DFT results

ZnInAlTe4 in No. 82 / DFT-r2SCAN / atomic volume: 32.6 Å³/atom
Mn4Co5Ga in No. 123 / DFT-r2SCAN / atomic volume: 11.6 Å³/atom
Ba2CaWO6 in No. 87 / r2SCAN+rVV10 / atomic volume: 14.7 Å³/atom; vs measured: volume = 14.81 Å³/atom (diffraction)
Bi2TeSe2 in No. 62 / r2SCAN+rVV10 / atomic volume: 31.6 Å³/atom; vs measured: Bi2TeSe2 (R-3m): volume = 29.43 Å³/atom (diffraction)
MnCo8 in No. 139 / DFT-r2SCAN / atomic volume: 11.1 Å³/atom
Cs2NaInF6 in Fm-3m / DFT-r2SCAN / atomic volume: 17.5 Å³/atom; vs measured: volume = 17.65 Å³/atom (diffraction)
chalcopyrite GaAlAs2 in I-42d / r2SCAN+rVV10 / atomic volume: 22.6 Å³/atom
Cu2ZnSiTeSe3 in No. 8 / r2SCANh / atomic volume: 22.4 Å³/atom